Task: estimate the PBE result for a neutral Be vacancy defect in RbBe<sub>2</sub>BO<sub>3</sub>F<sub>2</sub> (R32, #155) (periodic cell with 36 atoms).
Answer: M<sub>tot</sub> per cell 2 Bohr magnetons and maximum atom-resolved spin moment 0.315 Bohr magnetons

Q: What does GFN1-xTB (tight binding) give for Pb<sub>4</sub>TeSe<sub>3</sub> (Pm-3m, #221)?
A: The θ<sub>D</sub> from elastic constants is 256.5 K.

Q: What does PBE give for the (0001) surface of D024 TiNi<sub>3</sub> (14.6 Å thick layer) (remark: doubtful)?
A: The DOS near E<sub>F</sub> (about ±0.2 eV) is 0.373 states/eV per atom.

Q: What does PBEsol give for Cd<sub>2</sub>HgF<sub>6</sub> (Immm, #71)?
A: The bulk modulus is 106 GPa.

Task: estimate the PBE result for the (0 1 0) surface of Ba<sub>2</sub>LaNbO<sub>6</sub> (C2/m, #12) (6.1 Å thick layer).
Answer: γ<sub>surf</sub> 0.83 J m-2

In experiments on bulk NaCl (Fm-3m), the band gap is 8.6 eV (298 K).
Q: What does PBEsol give for the (1 1 0) surface of NaCl (table salt) (15.8 Å thick layer)?
A: The calculated E<sub>gap</sub> is 4.37 eV.

Task: estimate the PBE result for the (100) surface of Nb2Mo3 (C2/m) (13.1 Å film).
Answer: calculated E<sub>gap</sub> 0.00 eV

Task: estimate the r2SCAN result for a neutral Hf vacancy defect in Hf<sub>2</sub>Ge (I4/mcm, #140) (in-plane strain: -2% biaxial, plane: (001), cell size: 24 atoms, μ_Ge at the Ge-rich limit) (remark: doubtful: it includes the strain energy of another functional's geometry).
Answer: formation enthalpy 3.10 eV

Task: estimate the PBEsol result for neutral Hf on the Ta site in HfTaC<sub>2</sub> (R-3m, #166) (periodic cell with 28 atoms).
Answer: DOS near E<sub>F</sub> (about ±0.4 eV) 0.253 states/eV per atom

Task: estimate the LDA result for a Ta-for-Nb substitution in B1 niobium(IV) carbide (1 in every 16 substituted).
Answer: DOS near E<sub>F</sub> (about ±0.4 eV) 0.368 states/eV per atom

Task: estimate the LDA result for a Se-for-S substitution in ZrS (zirconium monosulfide) (P4/nmm, #129) (1 in every 16 substituted).
Answer: DOS near E<sub>F</sub> (about ±0.4 eV) 0.579 states/eV per atom

Task: estimate the PBE+D3(BJ) result for an atomically thin sheet of β-indium(II) selenide (1 monolayer).
Answer: E<sub>f</sub> -0.41 eV atom⁻¹

Task: estimate the r2SCAN result for substitutional Pd in Ag (elemental silver) (12.5% Pd-doped) (remark: doubtful).
Answer: DOS near E<sub>F</sub> (about ±0.4 eV) 0.252 states/eV per atom

Q: What does HSE06@PBE give for a (010) thin film of BaSnS<sub>2</sub> (ca. 12 Å thick, outermost barium exchanged for strontium)?
A: The ionization energy is 4.41 eV.

Q: What does PBE give for a neutral S vacancy defect (next to 2 Mo and 1 W) in a sheet of WMoS<sub>4</sub> (36-atom simulation cell, with respect to the elemental phases)?
A: The formation enthalpy is 2.74 eV.

Task: estimate the WC result for the (11-20) surface of hexagonal-diamond germanium (P6<sub>3</sub>/mmc, #194) (12.0 Å film with H-terminated surfaces).
Answer: electron affinity 3.30 eV

In the lab, bulk Si (crystalline, Fd-3m) shows a band gap of 1.1 eV.
Task: estimate the GLLB-SC result for the (0 0 1) surface of Si (elemental silicon) (4.1 Å film with H-terminated surfaces).
Answer: calculated E<sub>gap</sub> 3.54 eV

Task: estimate the MACE-MPA-0 (machine-learned potential) result for Na<sub>2</sub>Bi<sub>2</sub>S<sub>3</sub>O (Imm2, #44).
Answer: cell volume per atom 22.0 Å³/atom

Task: estimate the PBE+D3(BJ) result for an atomically thin sheet of Mo<sub>2</sub>S<sub>3</sub>Se (P2<sub>1</sub>/m, #11) (1 monolayer).
Answer: cleaving energy 0.52 J m-2

Task: estimate the LDA result for Ta<sub>3</sub>MoSe<sub>8</sub> (Cm, #8).
Answer: E<sub>f</sub> -0.77 eV atom⁻¹

Q: What does r2SCAN give for the (11-20) surface of YTeCl (P6<sub>3</sub>mc, #186) (6.4 Å thick layer)?
A: The γ<sub>surf</sub> is 0.55 J m-2.

Q: What does SCAN give for a neutral Ge vacancy in Si4Ge3C (P-43m) (32-atom cell, from the pure elements) (remark: doubtful: it includes the strain energy of another functional's geometry)?
A: The formation enthalpy is 2.64 eV.

When GaP (wurtzite, P63mc) is measured, the band gap is 2.13 eV (nanostructure, 4 K).
Task: estimate the HSE06@PBE result for wurtzite gallium(III) phosphide (P6<sub>3</sub>mc, #186).
Answer: calculated direct band gap 2.162 eV

Task: estimate the MACE-MPA-0 (machine-learned potential) result for In2GaAl2As5 (R3m).
Answer: cell volume per atom 25.8 Å³/atom

Q: What does PBE give for the (0 1 0) surface of TiNbO<sub>4</sub> (Cmmm, #65) (10.1 Å thick layer)?
A: The DOS near E<sub>F</sub> (about ±0.2 eV) is 0.560 states/eV per atom.

Q: What does PBEsol+D3(BJ) give for Na<sub>4</sub>SiGeS<sub>4</sub>O<sub>2</sub> (Cm, #8)?
A: The hole effective mass (harmonic mean over directions) is 1.766 m0.

Task: estimate the LDA result for Ni<sub>3</sub>Bi<sub>4</sub> (C2/m, #12).
Answer: DOS near E<sub>F</sub> (about ±0.2 eV) 0.508 states/eV per atom

Task: estimate the PBE result for an atomically thin sheet of Bi<sub>2</sub>Sb<sub>2</sub>Te<sub>5</sub>Se.
Answer: mixing energy relative to isostructural BiSbTe<sub>3</sub> and BiSbSe<sub>3</sub> sheets 5.258 meV atom⁻¹

Task: estimate the LDA result for a sheet of Li4OI2.
Answer: ionization energy 6.20 eV

Task: estimate the rev-vdW-DF2 result for Ge<sub>8</sub>S<sub>4</sub>Te<sub>3</sub>Se (Cm, #8).
Answer: average electron effective mass 0.33 m0

In experiments on InTe (Fm-3m), the volume is 29.22 Å³/atom (diffraction).
Task: estimate the SevenNet-0+D3(BJ) (machine-learned potential) result for InTe (P-6m2).
Answer: cell volume per atom 35.4 Å³/atom

Task: estimate the PBEsol result for a Ge-for-Sb substitution in SrCuSb (P6<sub>3</sub>/mmc, #194) (1 in every 8 substituted) (remark: doubtful).
Answer: substitution energy E<sub>sub</sub> 0.76 eV